DFT results

r²SCAN gives NpAu2Pb (Fm-3m) a net moment of 0.99 μB per atom.
r²SCAN gives Ba2Sb (I4/mmm) a net moment of 0.00 μB per atom.
r²SCAN gives Ac2SbTe (R-3m) a net moment of 0.00 μB per atom.
GGA-PBEsol predicts that Ca2ErCu3 (Amm2) (remark: 4f moments left out) has a net moment of 0.00 μB per atom.
GGA-PBE gives full-Heusler Ni2ZrSn a net moment of 0.00 μB per atom.
r²SCAN predicts that UAu2Sn (I4/mmm) has a net moment of 0.00 μB per atom.
r²SCAN predicts that WNi2P3 (P-6m2) has a net moment of 0.00 μB per atom.
r²SCAN predicts that NiAs-type FeSb has a net moment of 0.00 μB per atom.
r²SCAN predicts that RhCuSn (P63/mmc) has a net moment of 0.00 μB per atom.
optB86b-vdW predicts that HgSn7F32 (P4/mmm) has a net moment of 0.00 μB per atom.
r²SCAN+rVV10 gives BaSbO2Cl (Cmcm) a net moment of 0.00 μB per atom.
r²SCAN gives Y3Mo2Si3 (P63/mcm) a net moment of 0.00 μB per atom.
r²SCAN+rVV10 predicts that CsNa2YCl6 (Pc) has a net moment of 0.00 μB per atom.
HSE06+D3 gives WZ AlAs a net moment of 0.00 μB per atom.
r²SCAN predicts that Heusler Ni2MnSn (Fm-3m) has a net moment of 1.11 μB per atom. When Ni2MnSn (Fm-3m) is measured, the saturation moment per atom is 1.012 μB (saturation magnetisation).
r²SCAN predicts that MoNi2P3 (P-3m1) has a net moment of 0.00 μB per atom.
r²SCAN predicts that LaMgGa (P-62m) has a net moment of 0.00 μB per atom.
r²SCAN+D3 predicts that ordered LaBr1.5Cl1.5 (P-6) has a net moment of 0.00 μB per atom.
r²SCAN predicts that SrGeTeO6 (P312) has a net moment of 0.00 μB per atom.
r²SCAN+rVV10 gives ZrSeS (C2/m) a net moment of 0.00 μB per atom.
rev-vdW-DF2 predicts that HfW2O8 (P-3m1) has a net moment of 0.00 μB per atom.
r²SCAN predicts that LaB2C2 (P4/mbm) has a net moment of 0.00 μB per atom.
r²SCAN predicts that D022 TaNi3 (I4/mmm) has a net moment of 0.00 μB per atom.
r²SCAN+U gives Cs2NiF6 (Fm-3m) a net moment of 0.00 μB per atom.